BaAl₂B₂O₇ (No. 31) was studied in hybrid DFT (HSE06), where its computed Eg^dir equals 6.89 eV, its crystal density equals 4.08 g/cm3 and its E_compound − E_competing phases equals 33 meV per atom. In experiments on BaAl2B2O7 (R32), the optical gap is 6.19 eV.
Ba₂LaNbO₆ (No. 87) was studied in hybrid DFT (HSE06), where its computed Eg^dir equals 4.71 eV, its crystal density equals 6.24 g/cm3 and its E_compound − E_competing phases equals 6 meV per atom.
Within r2SCAN+D4, chlorocyanogen (No. 59) is found to have a computed Eg^dir of 6.35 eV.
KTb₂CuSe₄ (No. 63) was studied in DFT-PBE (remark: 4f levels left out), where its computed Eg^dir equals 1.05 eV.
vanadium(II) oxide (No. 63) was studied in r2SCAN+U+rVV10, where its computed Eg^dir equals 2.45 eV.
Within r2SCAN+U, orthorhombic CaVO₃ is found to have a computed Eg^dir of 0.50 eV.
YRhTe (F-43m) was studied in hybrid DFT (HSE06), where its computed Eg^dir equals 0.88 eV.
Within r2SCAN0, Be₂Al₂O₅ (No. 12) is found to have a computed Eg^dir of 9.82 eV, a crystal density of 3.63 g/cm3 and an E_compound − E_competing phases of 50 meV per atom.